Calculations on Fe<sub>2</sub>ScF<sub>9</sub> (space group P-3m1, #164) with r2SCAN+U yield a bulk modulus of 109 GPa.

Calculations on Ga2O3 (space group Ia-3) with r²SCAN yield a bulk modulus of 213 GPa. In experiments on Ga2O3 (C2/m), the bulk modulus is 182.6 GPa (single crystal, resonant ultrasound spectroscopy).

Calculations on LaRh<sub>4</sub>Sn<sub>6</sub> (space group I-42m, #121) with r²SCAN yield a bulk modulus of 117 GPa.

With r2SCAN+U, we obtain for SrMnO(BO<sub>3</sub>) (space group Pnma, #62) a bulk modulus of 114 GPa.

Calculations on Ag<sub>3</sub>CuF<sub>6</sub> (space group P2<sub>1</sub>/c, #14) with r²SCAN yield a bulk modulus of 77 GPa.

Calculations on Sc<sub>2</sub>CBi (space group P6<sub>3</sub>/mmc, #194) with r²SCAN yield a bulk modulus of 97 GPa.

Calculations on Sc3PtGa2AlGe2 (space group Amm2) with r²SCAN yield a bulk modulus of 109 GPa.

Calculations on Ti<sub>2</sub>Cu<sub>3</sub>Si (space group P6<sub>3</sub>/mmc, #194) with r²SCAN yield a bulk modulus of 161 GPa.

Calculations on ErPtGe<sub>2</sub> (space group Immm, #71) with r²SCAN yield a bulk modulus of 127 GPa.

Calculations on Ca<sub>3</sub>Mg<sub>4</sub>Ga<sub>4</sub> (space group Immm, #71) with r²SCAN yield a bulk modulus of 44 GPa.

With r²SCAN, we obtain for Pt2CoGa (space group I4/mmm) a bulk modulus of 213 GPa.

With r²SCAN, we obtain for AgBi2ScS5 (space group Cmc21) a bulk modulus of 37 GPa.

Calculations on SrAg<sub>2</sub>In (space group P6<sub>3</sub>/mmc, #194) with r²SCAN yield a bulk modulus of 38 GPa.

Calculations on Zr<sub>6</sub>AgBi<sub>2</sub> (space group P-62m, #189) with r²SCAN yield a bulk modulus of 109 GPa.

With r2SCAN+rVV10, we obtain for PtSnS<sub>4</sub> (space group P2/m, #10) a bulk modulus of 43 GPa.

With r²SCAN, we obtain for Cu<sub>4</sub>MnTe<sub>4</sub> (space group I-42m, #121) a bulk modulus of 56 GPa.

With r²SCAN, we obtain for ScNi<sub>2</sub>Ge (space group P6<sub>3</sub>/mmc, #194) a bulk modulus of 144 GPa.

With r²SCAN, we obtain for Ho<sub>2</sub>Ni<sub>12</sub>P<sub>7</sub> (space group P-6, #174) a bulk modulus of 188 GPa.

Calculations on NiSeS (space group P2<sub>1</sub>3, #198) with r²SCAN yield a bulk modulus of 84 GPa.

With r²SCAN, we obtain for Sc<sub>6</sub>Rh<sub>5</sub>Ge (space group Immm, #71) a bulk modulus of 137 GPa.

With r²SCAN, we obtain for WAl<sub>12</sub> (space group Im-3, #204) a bulk modulus of 97 GPa.

Calculations on ordered RhSb<sub>0.25</sub>As<sub>0.75</sub> (space group Pm, #6) with r²SCAN yield a bulk modulus of 160 GPa.

Calculations on RhZn<sub>5</sub> (space group Immm, #71) with r²SCAN yield a bulk modulus of 135 GPa.

Calculations on Cr<sub>2</sub>AsTe<sub>6</sub> (space group P-31m, #162) with r2SCAN+rVV10 yield a bulk modulus of 49 GPa.